When PdPtSn8 (C222) is calculated with r2SCAN, the theoretical density is 8.616 g/cm³, the mean NN distance is 2.798 Å, the lattice parameter a is 6.473 Å, the b-axis lattice constant is 11.60 Å, the c-axis lattice parameter is 6.423 Å and the average distance d_avg from Pt to the 8 nearest atoms is 2.810 Å. We ran SevenNet-l3i5 (machine-learned potential) on In3PSb2 (Pmm2, No. 25) and found that its bulk elastic modulus is 43 GPa. When CdMgTe2 (P3m1) is calculated with PBEsol (remark: doubtful: it includes the strain energy of another functional's geometry), the ΔHf is -0.59 eV atom⁻¹. We ran PBEsol on W3MoO12 (P4mm) and found that its ΔHf is -2.13 eV atom⁻¹. When Hf4Zr2Ni3Pt3Ge6 (Pmm2) is calculated with PBEsol, the atomic volume is 17.7 Å³ per atom. We ran AM05 on tantalum(III) nitride (TaN) (P-62m, No. 189) (remark: doubtful: it includes the strain energy of another functional's geometry) and found that its ΔHf is -1.45 eV atom⁻¹. When TaN (phase not stated) is measured, the formation enthalpy is -243.3 kJ/mol (298 K). When a nanosheet of boron nitride (BN) (P-6m2, No. 187) (1 layer) is calculated with PBEsol, the effective mass of electrons is 0.93 m₀. We ran PET-OMat-S+D3(BJ) (machine-learned potential) on a neutral Bi self-interstitial in hexagonal trisodium bismuthide (P63/mmc, No. 194) (24-atom cell, Bi-rich) (remark: doubtful: the cell, or its vacuum, may be too small for this result) and found that its E_f is 0.87 eV. When a film with its surfaces parallel to the (0001) planes of trisilicon tetranitride (Si3N4) (about 7 Å thick, with As for the outermost N) is calculated with PBE, the VBM depth below vacuum is 5.32 eV. When C16 Zr2Ni(101) surface (I4/mcm, No. 140) (4.1 Å film) is calculated with PET-OMat-S (machine-learned potential), the surface energy γ is 1.64 J/m². We ran PBEsol on rock-salt lead sulphide(001) surface (5.9 Å film) and found that its electron affinity χ is 2.91 eV. As measured, PbS (Fm-3m) has an electron affinity of 4.6 eV (300 K). We ran PBEsol on the (100) surface of Rb4PCl (Pmn21) (8.0 Å film) and found that its VBM depth below vacuum is 1.93 eV. When Sr2InPO6(110) surface (Fm-3m, No. 225) (8.2 Å film) is calculated with HSE06@PBE, the calculated minimum direct band gap is 1.728 eV. When a neutral Al vacancy (site 4 of 4) in Ti2NbAl9 (P-1) (24-atom cell, from the pure elements) is calculated with PET-OMAD-S (machine-learned potential), the E_f is 2.20 eV. When NaCl-type tin(II) selenide(110) surface (8.4 Å film) is calculated with r2SCAN, the VBM depth below vacuum is 4.67 eV. In experiments on SnSe (orthorhombic (GeS-type, Pnma)), the ionisation energy is 4.92 eV ((100) face, XPS secondary cut-off). We ran PBEsol on Al2Cu (P2/m) and found that its smallest interatomic separation is 2.577 Å. When wurtzite-derived zinc silicon nitride(100) surface (13.1 Å film) is calculated with PBEsol, the electron affinity χ is 3.52 eV. When hcp hafnium metal (P63/mmc, No. 194) is calculated with PBEsol, the atomic volume is 21.5 Å³ per atom. Experiment gives Hf (P63/mmc) a volume of 22.38 Å³/atom (diffraction). We ran PBE+D3(BJ) on Bi2Sb2Se3STe2 (Pm, No. 6) and found that its energy of mixing ΔE_mix (reference states: BiSbSe2Te and BiSbS2Te, both in space group R3m) is 2.003 meV atom⁻¹. When S substituting for C (next to 2 Mo, 3 Ta and 1 W) in Ta2WMoC4 (C2, No. 5) (1 in 12) is calculated with PBEsol, the substitution energy is -1.22 eV. When Ga2NP(11-20) surface (R3m, No. 160) (3.5 Å film) is calculated with vdW-DF-cx (remark: doubtful: it includes the strain energy of another functional's geometry), the surface energy γ is 0.66 J/m². We ran PBE on a film with its surfaces parallel to the (010) planes of TiRe (about 9 Å thick ({110} on the underlying cubic axes), with Hf for the outermost Ti) and found that its density of states N(E) averaged over approximately EF ± 0.2 eV is 1.075 states/eV per atom. We ran PBE+rVV10L on Nb substituting for Ta in TiWTaC3 (I4mm) (1 in 5) (remark: doubtful: it includes the strain energy of another functional's geometry) and found that its substitution energy is 0.10 eV. When β-lithium aluminide is calculated with PBEsol, the lattice parameter a is 6.340 Å, the theoretical density is 1.768 g/cm³, the mean NN distance is 2.745 Å and the smallest interatomic separation is 2.745 Å. Experimentally, it has a = 6.37 Å (δ, cubic) and a density of 1.725 g/cm³ (δ, cubic).